Relaxed structures from a DFT study of interstitial Si in Al2O3 (R-3c)

They can include metastable forms, forms that only their symmetry keeps from distorting, and reference structures, such as a clean host or a free molecule. Many lattices were held, and may come from another functional.

A supercell with the defect (32 Al, 48 O and 1 Si atoms, charge +2), relaxed in r2SCAN:
81
Lattice="-4.7539 -8.2341 0 -9.5079 0 0 -4.7539 -2.7447 -8.6536" pbc="T T T"
Al -14.235 -8.167 -8.431
Al -9.509 -8.235 -8.389
Al -7.088 -4.176 -8.431
Al -11.958 -4.126 -8.43
Al -9.509 -2.745 -7.941
O -13.244 -9.486 -7.715
O -8.726 -4.375 -7.714
O -11.312 -2.608 -7.714
O -8.614 -9.595 -7.567
O -15.888 -8.329 -7.607
O -11.134 -8.329 -7.567
O -8.779 -6.779 -7.567
O -10.991 -5.477 -7.607
O -6.403 -2.661 -7.607
O -13.527 -6.737 -7.537
O -6.205 -5.503 -7.538
O -13.549 -4.227 -7.538
Al -11.873 -6.857 -6.717
Al -7.134 -6.877 -6.717
Al -4.767 -2.737 -6.717
Al -16.66 -9.605 -6.281
Al -11.874 -9.591 -6.282
Al -9.502 -5.509 -6.282
Al -14.263 -5.49 -6.119
Si -9.508 -2.746 -5.751
O -10.232 -9.727 -5.425
O -12.634 -8.137 -5.407
O -7.857 -8.117 -5.425
O -15.186 -6.877 -5.374
O -10.439 -6.863 -5.425
O -12.6 -5.598 -5.374
O -7.861 -5.58 -5.407
O -5.495 -3.998 -5.375
O -12.786 -2.757 -5.407
O -15.13 -9.652 -5.25
O -10.226 -4.162 -5.251
O -7.924 -2.659 -5.249
Al -9.509 -8.235 -4.65
Al -14.263 -8.25 -4.515
Al -11.873 -4.111 -4.515
Al -7.145 -4.111 -4.515
Al -11.89 -6.851 -4.094
Al -7.12 -6.865 -4.094
Al -4.763 -2.755 -4.094
O -10.955 -8.22 -3.273
O -8.773 -6.99 -3.272
O -4.046 -1.258 -3.272
O -6.24 -8.214 -3.165
O -13.539 -6.971 -3.244
O -11.163 -5.413 -3.165
O -6.4 -5.375 -3.244
O -8.57 -4.128 -3.173
O -3.834 -4.123 -3.244
O -11.176 -2.867 -3.172
O -6.371 -2.842 -3.164
O -8.782 -1.239 -3.172
Al -9.509 -2.745 -2.55
Al -9.476 -5.552 -2.434
Al -4.755 -5.49 -2.415
Al -2.448 -1.371 -2.434
Al -7.095 -1.314 -2.434
Al -9.509 -8.235 -2.057
Al -14.262 -8.178 -1.92
Al -11.937 -4.145 -1.92
Al -7.083 -4.148 -1.92
O -12.63 -8.352 -1.119
O -5.474 -6.741 -1.078
O -12.822 -5.488 -1.078
O -8.049 -5.474 -1.119
O -5.478 -4.245 -1.078
O -10.19 -4.123 -1.141
O -7.979 -2.648 -1.142
O -3.095 -2.647 -1.119
O -10.36 -1.468 -1.142
O -7.922 -8.352 -1.035
O -10.203 -6.804 -1.035
O -5.649 -1.317 -1.035
Al -11.948 -6.852 -0.269
Al -7.092 -6.814 -0.269
Al -4.734 -2.805 -0.269
Al -9.509 -2.745 -0.012

A supercell with the defect (64 Al, 96 O and 1 Si atoms, charge +2), relaxed in r2SCAN:
161
Lattice="9.5079 -5.4894 -4.3268 0 10.9788 -4.3268 9.5079 5.4894 4.3268" pbc="T T T"
O 10.236 4.007 -7.566
Al 9.509 5.493 -6.724
Al 7.153 6.875 -6.282
Al 11.883 6.85 -6.254
Al 9.494 2.758 -6.243
O 11.148 0.127 -5.377
O 8.583 1.38 -5.411
O 11.176 2.621 -5.4
O 6.401 2.662 -5.414
O 8.779 4.229 -5.39
O 13.536 4.231 -5.39
O 10.969 5.485 -5.406
O 13.533 6.743 -5.423
O 8.791 6.75 -5.413
O 6.379 8.329 -5.414
O 11.168 8.344 -5.419
O 3.833 9.604 -5.39
O 6.333 5.57 -5.251
O 3.894 6.815 -5.251
O 13.399 9.66 -5.333
Al 9.483 0.001 -4.57
Al 11.884 4.121 -4.563
Al 9.49 8.224 -4.573
Al 14.315 8.163 -4.603
Al 7.134 4.123 -4.512
Al 4.747 8.232 -4.512
Al 9.524 -2.737 -4.086
Al 7.129 1.373 -4.1
Al 11.832 1.367 -4.071
Al 9.515 5.483 -4.08
Al 14.261 5.471 -4.086
Al 11.818 9.549 -4.102
Al 2.378 9.614 -4.08
Al 7.131 9.603 -4.1
Al 16.721 9.576 -4.102
Al 14.262 10.978 -3.635
O 15.073 9.343 -3.39
O 12.441 11.093 -3.39
O 10.226 -1.257 -3.265
O 5.482 -1.234 -3.253
O 8.04 0.001 -3.253
O 5.485 1.254 -3.252
O 12.639 2.813 -3.251
O 15.192 4.123 -3.265
O 8.057 8.238 -3.252
O 17.584 8.22 -3.253
O 10.212 9.48 -3.253
O 7.864 11.079 -3.253
O 10.442 -4.112 -3.242
O 7.896 -2.833 -3.25
O 12.805 0.007 -3.234
O 10.214 1.263 -3.248
O 14.998 1.257 -3.234
O 3.075 2.837 -3.187
O 7.858 2.846 -3.234
O 5.688 4.078 -3.162
O 10.44 4.102 -3.247
O 3.066 5.385 -3.162
O 7.89 5.36 -3.187
O 12.612 5.363 -3.242
O 14.992 6.928 -3.25
O 5.508 7.003 -3.162
O 10.238 6.972 -3.239
O 12.81 8.233 -3.248
O 3.298 8.268 -3.187
O 5.492 9.498 -3.234
O 3.112 11.106 -3.247
O 17.365 11.093 -3.248
O 5.684 12.329 -3.248
Al 4.754 5.489 -2.577
Al 7.124 -1.372 -2.411
Al 11.84 -1.366 -2.416
Al 4.743 2.672 -2.413
Al 9.512 2.736 -2.405
Al 14.291 2.78 -2.416
Al 2.32 6.906 -2.413
Al 7.199 6.888 -2.413
Al 11.888 6.858 -2.397
Al 16.643 6.866 -2.41
Al 4.759 10.985 -2.405
Al 9.511 10.972 -2.411
Al 14.262 -0.001 -1.973
Al 14.263 8.207 -1.955
Al 11.862 12.362 -1.955
Al 4.749 -0.019 -1.916
Al 9.473 -0.005 -1.941
Al 2.307 4.116 -1.9
Al 7.166 4.055 -1.9
Al 11.877 4.123 -1.927
Al 16.653 4.149 -1.941
Al 9.527 8.238 -1.916
Al 4.79 8.294 -1.9
Al 7.153 12.322 -1.941
Si 14.262 10.978 -1.441
O 4.056 4.129 -1.165
O 6.281 5.564 -1.165
O 3.925 6.773 -1.165
O 8.574 -1.382 -1.09
O 1.65 -0.106 -1.08
O 6.398 -0.12 -1.084
O 11.121 -0.128 -1.148
O 4.027 1.505 -1.073
O 8.775 1.483 -1.092
O 1.453 2.744 -1.064
O 6.2 2.728 -1.051
O 10.959 2.749 -1.097
O 15.723 2.783 -1.149
O 8.782 4.002 -1.064
O 13.528 3.996 -1.092
O 18.291 4.009 -1.092
O 11.152 5.597 -1.08
O 15.91 5.616 -1.09
O 8.568 6.85 -1.073
O 13.336 6.851 -1.086
O 6.422 8.122 -1.051
O 11.158 8.122 -1.064
O 8.789 9.716 -1.084
O 6.212 10.974 -1.092
O 10.99 10.965 -1.087
O 8.794 12.232 -1.09
O 6.435 13.811 -1.149
O 11.151 13.843 -1.086
O 15.835 -0.089 -1.006
O 13.552 1.406 -1.006
O 13.543 9.57 -0.924
Al 11.798 1.361 -0.276
Al 16.673 1.452 -0.276
Al 7.142 1.349 -0.243
Al 2.373 1.368 -0.236
Al 9.513 5.487 -0.236
Al 14.263 5.509 -0.246
Al 7.145 9.627 -0.243
Al 11.89 9.6 -0.185
Al 9.525 13.712 -0.246
Al 4.754 5.489 -0.084
Al 9.493 2.754 0.241
Al 14.247 2.83 0.225
Al 11.877 6.858 0.247
Al 9.511 10.979 0.227
Al 4.784 2.7 0.256
Al 7.154 6.909 0.256
O 15.272 1.519 0.937
O 10.39 1.392 1.077
O 7.86 2.621 1.062
O 12.611 2.629 1.079
O 3.129 2.676 1.076
O 5.476 4.223 1.093
O 10.225 4.236 1.084
O 8.002 5.487 1.076
O 12.805 5.487 1.088
O 10.219 6.747 1.08
O 7.873 8.362 1.079
O 10.422 9.612 1.093
O 7.866 10.876 1.074
O 10.23 12.463 1.075
Al 7.148 4.073 1.911
Al 11.881 4.115 1.93
Al 9.5 8.234 1.921
Al 9.519 5.492 2.399
O 8.582 4.126 3.235
O 8.787 6.974 3.23

A supercell with the defect (32 Al, 48 O and 1 Si atoms, charge +2), relaxed in HSE06:
81
Lattice="-4.7509 -8.2288 0 -9.5018 0 0 -4.7509 -2.7429 -8.6486" pbc="T T T"
Al -14.224 -8.162 -8.427
Al -9.501 -8.23 -8.386
Al -7.082 -4.174 -8.427
Al -11.949 -4.124 -8.427
Al -9.501 -2.744 -7.946
O -13.233 -9.48 -7.713
O -8.719 -4.373 -7.712
O -11.303 -2.606 -7.712
O -8.607 -9.59 -7.565
O -15.876 -8.325 -7.605
O -11.125 -8.324 -7.565
O -8.771 -6.775 -7.565
O -10.982 -5.475 -7.606
O -6.397 -2.66 -7.605
O -13.517 -6.733 -7.535
O -6.199 -5.5 -7.535
O -13.539 -4.226 -7.535
Al -11.863 -6.853 -6.716
Al -7.128 -6.873 -6.717
Al -4.762 -2.736 -6.717
Al -16.648 -9.599 -6.28
Al -11.864 -9.586 -6.28
Al -9.494 -5.507 -6.281
Al -14.252 -5.487 -6.115
Si -9.5 -2.745 -5.757
O -10.223 -9.722 -5.425
O -12.624 -8.133 -5.407
O -7.849 -8.112 -5.425
O -15.175 -6.874 -5.373
O -10.431 -6.86 -5.425
O -12.59 -5.595 -5.373
O -7.854 -5.577 -5.406
O -5.49 -3.996 -5.374
O -12.776 -2.756 -5.406
O -15.116 -9.649 -5.252
O -10.217 -4.157 -5.253
O -7.92 -2.659 -5.251
Al -9.501 -8.231 -4.653
Al -14.253 -8.247 -4.516
Al -11.863 -4.109 -4.516
Al -7.139 -4.108 -4.516
Al -7.113 -6.861 -4.093
Al -11.881 -6.847 -4.093
Al -4.758 -2.754 -4.093
O -10.946 -8.215 -3.274
O -8.766 -6.986 -3.273
O -4.042 -1.258 -3.273
O -6.234 -8.21 -3.166
O -13.529 -6.968 -3.245
O -11.153 -5.409 -3.166
O -6.395 -5.372 -3.245
O -8.563 -4.126 -3.173
O -3.829 -4.121 -3.245
O -11.167 -2.866 -3.172
O -6.365 -2.84 -3.165
O -8.774 -1.239 -3.172
Al -9.501 -2.744 -2.553
Al -9.468 -5.548 -2.436
Al -4.75 -5.487 -2.417
Al -2.445 -1.371 -2.436
Al -7.089 -1.313 -2.436
Al -9.501 -8.23 -2.06
Al -14.251 -8.174 -1.92
Al -11.926 -4.143 -1.92
Al -7.078 -4.145 -1.92
O -12.62 -8.348 -1.121
O -5.469 -6.737 -1.081
O -12.812 -5.486 -1.08
O -8.042 -5.471 -1.121
O -5.472 -4.242 -1.08
O -10.182 -4.121 -1.143
O -7.972 -2.647 -1.144
O -3.09 -2.645 -1.122
O -10.351 -1.468 -1.143
O -7.917 -8.348 -1.035
O -10.193 -6.802 -1.036
O -5.643 -1.315 -1.035
Al -11.939 -6.849 -0.273
Al -7.086 -6.81 -0.273
Al -4.728 -2.803 -0.273
Al -9.501 -2.744 -0.014

A supercell with the defect (32 Al, 48 O and 1 Si atoms, charge +2), relaxed in PBEsol:
81
Lattice="-4.7727 -8.2666 0 -9.5455 0 0 -4.7727 -2.7555 -8.6721" pbc="T T T"
Al -9.545 -8.268 -8.406
Al -14.29 -8.199 -8.445
Al -7.114 -4.193 -8.445
Al -12.004 -4.144 -8.444
Al -9.545 -2.756 -7.997
O -13.292 -9.52 -7.724
O -8.757 -4.397 -7.723
O -11.36 -2.618 -7.723
O -8.646 -9.634 -7.585
O -15.952 -8.364 -7.628
O -11.177 -8.363 -7.585
O -13.58 -6.762 -7.554
O -8.812 -6.806 -7.585
O -11.03 -5.502 -7.629
O -6.225 -5.526 -7.554
O -13.603 -4.246 -7.554
O -6.427 -2.669 -7.628
Al -11.917 -6.885 -6.736
Al -7.16 -6.906 -6.736
Al -4.784 -2.748 -6.736
Al -16.724 -9.645 -6.294
Al -11.921 -9.63 -6.295
Al -9.536 -5.531 -6.295
Al -14.318 -5.513 -6.132
Si -9.544 -2.758 -5.789
O -10.271 -9.769 -5.438
O -12.68 -8.166 -5.421
O -7.883 -8.149 -5.439
O -15.246 -6.907 -5.389
O -10.48 -6.889 -5.438
O -12.646 -5.621 -5.39
O -7.888 -5.607 -5.42
O -5.517 -4.012 -5.39
O -12.84 -2.769 -5.42
O -15.191 -9.694 -5.261
O -10.261 -4.181 -5.262
O -7.954 -2.666 -5.259
Al -9.545 -8.268 -4.67
Al -14.317 -8.284 -4.532
Al -11.918 -4.127 -4.532
Al -7.172 -4.128 -4.532
Al -11.936 -6.878 -4.102
Al -7.146 -6.893 -4.102
Al -4.781 -2.767 -4.102
O -10.994 -8.253 -3.283
O -13.592 -7 -3.254
O -8.808 -7.019 -3.282
O -6.425 -5.395 -3.254
O -3.846 -4.14 -3.254
O -4.061 -1.262 -3.283
O -6.263 -8.246 -3.17
O -11.206 -5.435 -3.17
O -8.598 -4.147 -3.189
O -11.223 -2.881 -3.188
O -6.392 -2.854 -3.168
O -8.814 -1.24 -3.188
Al -9.544 -2.756 -2.579
Al -9.511 -5.572 -2.444
Al -4.772 -5.513 -2.426
Al -2.455 -1.379 -2.444
Al -7.123 -1.32 -2.444
Al -9.545 -8.268 -2.069
Al -14.316 -8.211 -1.923
Al -11.981 -4.162 -1.923
Al -7.11 -4.164 -1.923
O -8.006 -2.657 -1.15
O -12.675 -8.389 -1.123
O -5.492 -6.766 -1.083
O -12.874 -5.511 -1.082
O -8.083 -5.497 -1.123
O -5.496 -4.265 -1.082
O -10.228 -4.144 -1.149
O -3.104 -2.654 -1.124
O -10.402 -1.474 -1.149
O -7.959 -8.385 -1.03
O -10.238 -6.84 -1.03
O -5.665 -1.316 -1.03
Al -11.996 -6.88 -0.272
Al -7.117 -6.839 -0.273
Al -4.749 -2.819 -0.273
Al -9.545 -2.756 -0.021
